1. FeB4 [Pnnm], (001) surface, 4.5 Å film: PBEsol theoretical band gap 0.00 eV; vs experiment: bulk FeB4 (Pnnm): band gap 0 eV (a metal, no gap)
2. tetragonal KHg4Bi3 [P4/mmm, No. 123]: WC theoretical band gap 0.00 eV